DFT results

## In3AlN3As (P3m1)
DFT-r2SCAN results
remark: doubtful: it includes the strain energy of another functional's geometry
formation energy: -0.25 eV atom⁻¹

## GeSc$_{2}$Te$_{4}$ (R3m)
optB88-vdW results
average volume per atom: 30.4 Å3/atom

## PrBi2O4I (P4/mmm)
MACE-MPA-0 (machine-learned potential) results
average volume per atom: 19.7 Å3/atom
measured: volume = 18.94 Å³/atom (diffraction)

## NbTiBa$_{2}$O$_{6}$ (P4/mmm)
SevenNet-0 (machine-learned potential) results
G$_{VRH}$: 81.05 GPa
Young's modulus (Voigt–Reuss–Hill average): 207.1 GPa
C$_{11}$: 261.6 GPa
C$_{12}$: 95.65 GPa
C$_{13}$: 103.7 GPa
C$_{33}$: 268.2 GPa

## VTa$_{3}$Se$_{10}$ (Pmm2)
DFT-PBE results
average volume per atom: 26.0 Å3/atom

## Ti$_{3}$Ca$_{2}$BaO$_{9}$ (Cmmm)
DFT-PBE results
polycrystalline transverse sound velocity: 4.209 km s⁻¹
θ$_{D}$ from the mean sound velocity: 606.8 K

## K$_{3}$ClI$_{2}$ (P$\bar{3}$m1)
LAK results
calculated minimum direct energy gap: 4.262 eV

## AlVSr$_{2}$O$_{5}$ (Ima2)
PBE+U results
length of lattice vector a: 15.10 Å
b lattice parameter: 5.810 Å
c-axis lattice parameter: 5.570 Å

## AuInSe2 (P3m1)
SCAN results
calculated energy gap: 0.00 eV

## CaSrTi2O6 (P4mm), -3% biaxial strain in the (001) plane
DFT-PBE results
lattice strain perpendicular to the (001) planes: 12.13 %

## Al$_{2}$GaN$_{3}$ (P3m1), ε$_{biax}$ = -0.75% in the (10$\bar{1}$0) plane
PBE+D3(BJ) results
remark: doubtful
average electron effective mass: 0.25 mₑ

## AlBN$_{2}$ (P3m1), shear strain of +0.75% between the [1$\bar{1}$00] and [11$\bar{2}$0] directions
DFT-PBE results
strain energy E$_{s}$: 0.186 meV per atom
shear stress component: 0.939 GPa

## ordered Hg$_{0.5}$Zn$_{0.5}$S (P3m1)
DFT-PBE results
θ$_{D}$ from the mean sound velocity: 224.2 K

## ordered MnS$_{0.5}$Se$_{0.5}$ (P$\bar{6}$m2)
PET-OMat-S (machine-learned potential) results
average volume per atom: 16.4 Å3/atom

## Ca2RuO4 (Cmce)
DFT-PBEsol results
average DOS within approximately ±0.4 eV of the Fermi level: 0.406 states/eV per atom
spin polarization near E$_{F}$: -12.85 %
highest spin moment of any atom: 0.629 μB
measured: Ca2RuO4 (Pbca): ordered moment = 1.3 μB (for Ru, by neutron diffraction, on a powder)

## ordered InP$_{0.5}$As$_{0.5}$ (R3m)
SevenNet-l3i5 (machine-learned potential) results
remark: without LO-TO splitting
maximum zone-center phonon frequency (no LO-TO splitting): 314 cm^-1